{"formula": "Nb2W2S5Te3", "sg": "Pm", "xc": "DFT (PBE)", "remark": "doubtful: the average over energy may be far from the value at the Fermi level itself, and can even change the other way", "density of states within about 0.4 eV of the Fermi level [states/eV per atom]": 0.351}
{"formula": "ordered Sn₀.₅Ge₀.₃Si₀.₂", "sg": "Cm", "case": "Al(Ge) (next to 2 Si and 2 Sn), 11.1% Al", "xc": "DFT (PBE)", "density of states within about 0.4 eV of the Fermi level [states/eV per atom]": 0.132}
{"formula": "LaCuGa3", "sg": "I4mm", "case": "neutral Ga vacancy (5-fold site), 25-atom cell", "xc": "DFT (PBEsol)", "density of states within about 0.4 eV of the Fermi level [states/eV per atom]": 0.410}
{"formula": "In₃AsSb₂", "sg": "Cmc2₁", "xc": "revPBE", "density of states within about 0.4 eV of the Fermi level [states/eV per atom]": 0.340}
{"formula": "Sn₂CuAu", "sg": "P3m1", "case": "Cu(Sn)× (site 4 of 6), 36-atom cell", "xc": "r2SCAN meta-GGA", "density of states within about 0.4 eV of the Fermi level [states/eV per atom]": 0.336}
{"formula": "W₃TaSi₈", "sg": "Pmmm", "case": "V(Si)× (next to 5 Si, 2 Ta and 3 W), 24-atom cell", "xc": "DFT-LDA", "density of states within about 0.4 eV of the Fermi level [states/eV per atom]": 0.358}
{"formula": "SnCu₂Ag", "sg": "P2₁/m", "xc": "DFT (PBE)", "density of states within about 0.4 eV of the Fermi level [states/eV per atom]": 0.281}
{"formula": "CdLi₂SiGe₂", "sg": "R3m", "case": "Pb(Li) (site 2 of 2), 1 in 8", "xc": "TPSS", "density of states within about 0.4 eV of the Fermi level [states/eV per atom]": 0.273}
{"formula": "V₃Ga₃N₈", "sg": "P-6", "case": "O(N) (next to 3 V), 1 in 16", "xc": "DFT (PBE)", "remark": "doubtful", "density of states within about 0.4 eV of the Fermi level [states/eV per atom]": 0.251}
{"formula": "ordered PtGe₀.₂₅Si₀.₇₅", "sg": "Pm", "case": "In(Si) (site 3 of 3), 8.33% In", "xc": "DFT (PBEsol)", "density of states within about 0.4 eV of the Fermi level [states/eV per atom]": 0.254}
{"formula": "NiCo₂Si₆", "sg": "P-3m1", "case": "Al(Ni), 1 in 4", "xc": "DFT (PBE)", "remark": "doubtful", "density of states within about 0.4 eV of the Fermi level [states/eV per atom]": 0.242}
{"formula": "ordered InP₀.₅Sb₀.₅", "sg": "P3m1", "case": "Cd(In) (next to 3 P and 1 Sb), 1 in 18", "xc": "DFT (PBEsol)", "density of states within about 0.4 eV of the Fermi level [states/eV per atom]": 0.107}
{"formula": "TiHf₂CN₂", "sg": "Imm2", "xc": "DFT (PBEsol)", "density of states within about 0.4 eV of the Fermi level [states/eV per atom]": 0.302}
{"formula": "ordered Hf₀.₂₅Zr₀.₅Ti₀.₂₅N", "sg": "P2/m", "case": "S(N) (next to 2 Hf, 1 Ti and 3 Zr), 6.25% S", "xc": "r2SCAN meta-GGA", "density of states within about 0.4 eV of the Fermi level [states/eV per atom]": 0.368}
{"formula": "AlCuAg", "sg": "Imm2", "case": "V(Ag)×, 27-atom cell", "xc": "DFT-LDA", "density of states within about 0.4 eV of the Fermi level [states/eV per atom]": 0.248}
{"formula": "Ti₄CN₃", "sg": "R-3m", "xc": "DFT-LDA", "density of states within about 0.4 eV of the Fermi level [states/eV per atom]": 0.356}
{"formula": "6R-CaSi₂", "case": "Sc(Ca), 12.5% Sc", "xc": "SCAN", "density of states within about 0.4 eV of the Fermi level [states/eV per atom]": 0.217}
{"formula": "InSb₃Te₆", "sg": "R3m", "case": "Cl(Te) (site 2 of 6), 1 in 24", "xc": "DFT-LDA", "remark": "doubtful", "density of states within about 0.4 eV of the Fermi level [states/eV per atom]": 0.214}
{"formula": "simple cubic Ge", "xc": "r2SCAN meta-GGA", "density of states within about 0.4 eV of the Fermi level [states/eV per atom]": 0.475}
{"formula": "Hf2Ni3Si4", "sg": "Cmce", "xc": "r2SCAN meta-GGA", "density of states within about 0.4 eV of the Fermi level [states/eV per atom]": 0.363}
{"formula": "Al₄CuIr", "sg": "I422", "case": "Zn(Al), 1 in 16", "xc": "DFT (PBEsol)", "density of states within about 0.4 eV of the Fermi level [states/eV per atom]": 0.406}
{"formula": "fcc Ni", "xc": "revPBE", "density of states within about 0.4 eV of the Fermi level [states/eV per atom]": 1.516, "spin polarisation near the Fermi level [%]": -71.90, "largest spin moment on one atom [μB]": 0.667, "expt.": "ordered moment 0.62 μB (for Ni, neutron scattering)"}
{"formula": "Mg₁₇La₂", "sg": "R-3m", "case": "Ba(La), 1 in 4", "xc": "DFT (PBEsol)", "density of states within about 0.4 eV of the Fermi level [states/eV per atom]": 0.477}
{"formula": "Si-II", "case": "Sb(Si), 1 in 48", "xc": "GFN1-xTB (tight binding)", "density of states within about 0.4 eV of the Fermi level [states/eV per atom]": 0.509}